Formula	Symmetry	Case	measured	Theory	Remark	Valence band maximum below the vacuum level [eV]
zinc-blende indium(III) antimonide	-	(110) surface plane, film 4.6 angstroms in thickness	ionisation energy = 4.77 eV (single crystal, (110) face, photoelectric threshold)	MS2	-	4.90
AgInTe2	I-42d	(110) surface, 4.5 Å film	-	WC	-	5.50
cubic gallium(III) nitride	-	(110) surface plane, film 4.8 angstroms in thickness	GaN (P63mc): ionisation energy = 7.5 eV (p-type; sum of electron affinity and band gap)	PBE0@PBE	-	6.81
rock-salt sodium fluoride	Fm-3m	(001) surface plane, film 11.7 angstroms in thickness	-	rSCAN	-	7.29
ZrSiO4 (zirconium orthosilicate)	F-43m	(110) surface plane, film 5.8 angstroms in thickness	-	PBE	-	5.29
alpha-PbO2-type GeO2	Pbcn	(100) surface, 4.4 Å film	-	HSE06@PBE	-	9.41
MgTiO3 (magnesium metatitanate)	-	As substituting for O in a sheet, sublattice concentration 1/18	-	PBEsol	doubtful	4.05
LaCuOS (lanthanum copper oxysulfide)	P4/nmm	(100) surface plane, film 5.9 angstroms in thickness	-	LDA	-	3.80
HgZn2Se3	Imm2	(100) surface plane, film 8.2 angstroms in thickness	-	RPBE	-	5.47
tetragonal lanthanum oxychloride	P4/nmm	(101) surface plane, film 14.2 angstroms in thickness	-	PBE	-	6.50
alpha-cristobalite silicon dioxide	-	(001) surface plane, film 8.8 angstroms in thickness	SiO2 (amorphous): ionisation energy = 9.4 eV	HSE06@PBE	-	9.50
3R-molybdenum(IV) sulfide	R3m	2D form, number of layers: 5	MoS2 (2H monolayer, P63/mmc): ionisation energy = 6.02 eV (monolayer, UPS)	PBE+D3(BJ)	doubtful	4.98
GeIBr	-	2D form	-	PBEsol	-	5.91
GaAl2P3	I-4m2	(100) surface, 7.7 Å film	-	PBE	-	5.66
rock-salt zinc(II) oxide	-	(110) surface plane, film 6.0 angstroms in thickness	ZnO (P63mc): ionisation energy = 8 eV (approximate)	PBEsol	-	5.26
ordered Ga0.8Al0.2N	I-4	(100) surface plane, film 7.1 angstroms in thickness	-	PBE	-	5.55
orthorhombic CsAgCl2	-	(001) surface plane, film 8.7 angstroms in thickness	-	RPBE+D3(BJ)	-	5.32
Y2Sc3AlN6	C2/m	(010) surface, 4.9 Å film	-	r²SCAN	-	2.85
GeBiSbTe4	-	sheet	-	PBE	doubtful	4.86
alpha-lead difluoride	-	(001) surface plane, film 7.8 angstroms in thickness	-	HSE06@PBE	-	7.70
PdSeO3	P21/m	sheet, 2 layers	-	rev-vdW-DF2	-	5.34
ordered Ge0.25Si0.75	P3m1	(11-20) surface plane, d_slab = 3.9 Å, hydrogen termination	-	LDA	-	5.66
AgBiOTe	P4/nmm	(100) surface, 8.1 Å film	-	LDA	-	4.28
Cu2InGaO4	P-3m1	(10-10) surface plane, film 8.2 angstroms in thickness	-	rSCAN	-	5.10